HfZrS₄ in P2₁/c, No. 14 by PBEsol -> cell volume per atom 21.6 A^3/atom
Fe3Sn in P63/mmc, (0001) surface, 8.5 Å film by PBE -> density of states N(E) averaged over approximately EF ± 0.2 eV 0.732 states/eV per atom, spin polarisation in the vicinity of the Fermi level -27.66 %, highest spin moment of any atom 2.394 μ_B
Rh₂Co₂NiPtAl₆ in Imm2, No. 44 by LDA (remark: doubtful: it includes the strain energy of another functional's geometry) -> formation energy -0.83 eV per atom
rubidium fluoride (RbF) in Fm3̄m, No. 225, (001) face, 10.9 Å film by PBE -> theoretical minimum direct energy gap 4.914 eV; vs experiment: bulk RbF (NaCl structure, Fm-3m): band gap 10.3 eV
CoMnCTe in Pmn2₁, No. 31, (100) face, 8.8 Å film by SevenNet-l3i5 (machine-learned potential) -> surface energy γ -0.01 J m⁻²
IGZO (InGaZnO₄) in R3m, No. 160, Hg_Ga, 1 in 4 by HSEsol -> theoretical highest occupied to lowest unoccupied eigenvalue gap 0.952 eV, total magnetic moment per cell 1 μ_B, highest spin moment of any atom 0.282 μ_B
sodium orthovanadate (Na₃VO₄) in I4̄2m, No. 121, Ti_V, 1 in 4 by r2SCAN -> a-axis length 5.009 Å, c 9.517 Å, mean distance between the dopant and its 4 nearest neighbours 1.815 Å, relative variation of the volume per atom 1.372 %
Bi₂Sb₂STe₅ in Cm, No. 8, (010) face, 8.5 Å film by PBE (remark: doubtful: it includes the strain energy of another functional's geometry) -> surface energy γ 0.24 J m⁻²
MgCd₂S₂Se in Cm, No. 8, neutral Mgᵢ, under -2.4% of biaxial strain in the (11-20) plane (on the ordered crystal's own axes), 24-atom cell by HSE06@PBE -> theoretical width of the largest electronic gap close to EF 1.298 eV, theoretical highest occupied to lowest unoccupied eigenvalue gap 1.298 eV
Sr₂AlGaGe₂ in Pmm2, No. 25 by r2SCAN (remark: doubtful: the k-mesh, or the interpolation on it, may be too coarse) -> average distance between Al and its 3 nearest neighbours 2.474 Å, average distance between Ga and its 3 nearest neighbours 2.476 Å
SnSi₇C₈ in Pm, No. 6, neutral C_Si (site 5 of 7), 32-atom cell, from the pure elements by PBE -> energy of formation 4.30 eV
Ta₂AsP in P6̄m2, No. 187, (112̄0) face, 6.6 Å film by revPBE -> vacuum work function 4.14 eV
Cr₃Fe₂ in C2/m, No. 12, (100) face, 11.4 Å film by LDA -> vacuum work function 4.64 eV
Hf₂GeSiO₈ in I4̄, No. 82 by TASK -> CBM effective mass 1.45 m₀
TiS2 in P-3m1, sheet, 2 layers by LDA -> cleavage energy 0.40 J m⁻²
Na₂LiRh₃O₆ in C2/m, No. 12 by SevenNet-l3i5 (machine-learned potential) -> modulus of rigidity (Hill average) 47.94 GPa, modulus of elasticity (Hill average) 128.2 GPa, largest normal-mode wavenumber at the simulation cell's Brillouin-zone center 501.1 1/cm, alloy formation enthalpy from the R3̄m parent compounds NaRhO₂ and LiRhO₂ 14.46 meV/atom, Poisson's ratio (Hill) 0.337, aggregate compressional wave velocity VP 5.785 km/s
Be₂YN₂Br in P6̄m2, No. 187 by PBE -> cell volume per atom 12.5 A^3/atom
NaBiSe₂ in R3m, No. 160, (112̄0) face, 4.9 Å film by PBE -> E_vac − E_VBM 5.36 eV
hcp rhodium in P6₃/mmc, No. 194, (0001) face, 6.6 Å film by MEAM (force field) -> surface energy γ 2.53 J m⁻²
GaAl₃O₆ in R3, No. 146, neutral Al_Ga, 40-atom cell by revPBE -> theoretical width of the largest electronic gap close to EF 4.724 eV, theoretical highest occupied to lowest unoccupied eigenvalue gap 4.724 eV; vs experiment: GaAl3O6 (alloy, R-3c): band gap 7.88 eV (film, XPS energy-loss onset)
TaMn in Cmmm, No. 65, (100) face, 11.1 Å film by PW91 (remark: doubtful: it includes the strain energy of another functional's geometry) -> surface energy γ 2.28 J m⁻²
Pd₇Se₂ in P2₁/c, No. 14 by SevenNet-0 (machine-learned potential) -> cell volume per atom 16.3 A^3/atom; vs experiment: volume 15.46 Å³/atom (diffraction)
Ti₂HfCN₂ in Imm2, No. 44, Nb_Ti (site 2 of 2), 1 in 10 by r2SCAN -> density of states N(E) averaged over approximately EF ± 0.4 eV 0.340 states/eV per atom
SnPbTe₂ in P4/mmm, No. 123 by r²SCAN+rVV10 -> Debye temperature from elastic constants 205.7 K; vs experiment: Pb0.50Sn0.50Te (alloy, NaCl structure, Fm-3m): Debye temperature 181.7 K (from elastic constants, from room-temperature elastic constants)
anatase titanium dioxide, neutral V_O, 30-atom cell by HSEsol (remark: doubtful: the moment doesn't fit the electron count, so bands are partly filled on this k-mesh) -> theoretical width of the largest electronic gap close to EF 3.352 eV, theoretical highest occupied to lowest unoccupied eigenvalue gap 0.000 eV, total magnetic moment per cell 1.75 μ_B, highest spin moment of any atom 0.156 μ_B; vs experiment: undoped TiO2 (anatase, I41/amd): band gap 3.2 eV (bulk value)
Si₃Ge in Imm2, No. 44 by PBE -> theoretical width of the largest electronic gap close to EF 0.295 eV, theoretical highest occupied to lowest unoccupied eigenvalue gap 0.295 eV
MgZnO2 in Pmn21, (100) surface, 8.2 Å film by PBEsol -> surface energy γ 1.25 J m⁻²
ZrTiP₂Cl₂ in Pmm2, No. 25, two-dimensional (2D) nanosheet, 2 layers by PBE+D3(BJ) -> avg. NN distance rNN 2.498 Å, thickness excluding van der Waals radii 12.69 Å, average interlayer distance d 7.290 Å
Sr2MgB2S6 in C2/m, (100) surface, 9.7 Å film by PBEsol -> theoretical minimum direct energy gap 1.594 eV
V₂TaNbS₈ in Immm, No. 71 by PBE -> density of states N(E) averaged over approximately EF ± 0.4 eV 0.647 states/eV per atom
CSi₃ in R3m, No. 160, (112̄0) face, 5.0 Å film by WC -> density of states N(E) averaged over approximately EF ± 0.2 eV 0.362 states/eV per atom
3C-SiC in F-43m, (110) surface, 6.2 Å film, hydrogen-capped by HSE06@PBE -> theoretical minimum direct energy gap 3.448 eV; vs experiment: bulk SiC (cubic, F-43m): smallest direct gap 6.0 eV (300 K)